{"formula": "M'-yttrium orthotantalate", "sg": "P2/c", "xc": "vdW-DF2", "length of lattice vector a [angstrom]": 5.207, "unit-cell edge length b [angstrom]": 5.651, "cell length c [angstrom]": 5.404, "lattice angle β [degrees]": 95.84, "expt.": "a = 5.109, c = 5.296 Å (powder, synchrotron X-ray diffraction, on the paper's own axes)"}
{"formula": "BiCuOSe", "sg": "P4/nmm", "xc": "DFT-LDA", "bulk modulus B0 [GPa]": 96, "expt.": "bulk modulus = 83 GPa (powder, synchrotron XRD in diamond anvil cell)"}
{"formula": "wakefieldite-(Nd) (neodymium orthovanadate)", "xc": "r2SCAN meta-GGA", "length of lattice vector a [angstrom]": 7.360, "cell length c [angstrom]": 6.436, "expt.": "a = 7.33, c = 6.43 Å (diffraction)"}
{"formula": "ScPd", "sg": "Pm-3m", "xc": "SCAN", "V/N [A^3/atom]": 17.6, "expt.": "volume = 17.69 Å³/atom (diffraction)"}
{"formula": "cerussite (PbCO3)", "sg": "Pnma", "xc": "PET-MAD (a learned potential that was trained on r2SCAN), at its own relaxed structure and not DFT's", "ΔEf [eV/atom]": -1.50, "expt.": "formation enthalpy = -699.2 kJ/mol (cerussite, 298.15 K)"}
{"formula": "Zr2Ag", "sg": "I4/mmm", "xc": "rev-vdW-DF2", "length of lattice vector a [angstrom]": 3.236, "cell length c [angstrom]": 12.029, "expt.": "a = 3.246, c = 12.004 Å (MoSi2 type)"}
{"formula": "L12 LaPd3", "xc": "BLYP", "V/N [A^3/atom]": 20.3, "expt.": "volume = 18.85 Å³/atom (diffraction)"}
{"formula": "honeycomb lithium iridate", "xc": "SCAN", "Ir spin magnetic moment ms [μ_B]": 0.49, "expt.": "ordered moment = 0.4 μB (for Ir, 5.9 K, neutron powder diffraction)"}
{"formula": "gadolinium manganite", "sg": "Pnma", "xc": "DFT-LDA", "net spin moment [μB/atom]": 0.73}
{"formula": "As3 Sn4", "sg": "R-3m", "xc": "PBE+D3", "ΔEf [eV/atom]": -0.09}
{"formula": "Cs2 In2 O16 Te6", "sg": "P-1", "xc": "rVV10", "calculated Eg [eV]": 2.86}
{"formula": "niobium triselenide", "sg": "P21/m", "xc": "PBE+D3", "ΔEf [eV/atom]": -0.70}